DFT results

| compound | symmetry | system | expt. | method | remark | result |
|---|---|---|---|---|---|---|
| In3GaP4 | P-43m | - | In0.75Ga0.25P (P63mc): band gap 1.6 eV (nanostructure, 10 K, photoluminescence assigned to band-to-band emission) | HSE06@PBE | - | calculated Eg (direct) 1.287 eV |
| Ba3SnO4 | - | sheet, +2% uniaxial strain along a shortest lattice vector, other dimensions held | - | PBEsol | doubtful | valence band maximum below the vacuum level 3.59 eV |
| AlInSc2O6 | R3, #146 | +2% biaxial (0001) strain at constant perpendicular cell length | - | r²SCAN | - | mean nearest-neighbour distance 2.013 angstrom; min. Sc–1NN distance 2.078 angstrom; maximum first-shell bond length around scandium 2.232 angstrom |
| NaLiSc2Te4 | P4/mmm | - | - | PET-OMAD-S (machine-learned potential) | - | lowest optical-branch frequency at the BZ center (negative for an imaginary mode) 36.01 cm-1 |
| Mo2SSe3 | - | two-dimensional structure, biaxial strain ε∥ = -1.6% | - | optB86b-vdW | doubtful | valence band maximum below the vacuum level 5.75 eV |
| YIn3N4 | Cmmm | -0.75% biaxial strain in the (100) plane | - | PBE | - | total energy per atom referenced to zero strain 1.659 meV/atom; average in-plane normal stress (+ tensile, − compressive) -2.493 GPa |
| WTa5Cr2N8 | C2/m | no spin | - | r²SCAN | - | volume per atom 10.1 Å³ per atom |
| Ti3Hf3C4 | P3m1, #156 | at p = 8 GPa | - | r²SCAN | - | ΔV/V0 -4.806 % |
| GaBNP | Cm, #8 | - | - | PBEsol | - | volume per atom 12.0 Å³ per atom |
| GaCuSe2 | Pmn21, #31 | biaxial ε∥ = +1%, (100) plane | - | LDA | - | DOS within ~0.2 eV of EF 0.054 states/eV per atom; total energy per atom referenced to zero strain 1.619 meV/atom; average in-plane normal stress (+ tensile, − compressive) 1.246 GPa |
| Zr3N4 | I-43d, #220 | - | - | r2SCAN+rVV10 | - | volume per atom 15.8 Å³ per atom |
| TiSi | Cmmm, #65 | uniaxially strained by +0.8% along [001] | - | PBEsol | without LO-TO splitting | highest phonon wavenumber at q = 0 (without LO–TO splitting) 359 cm-1 |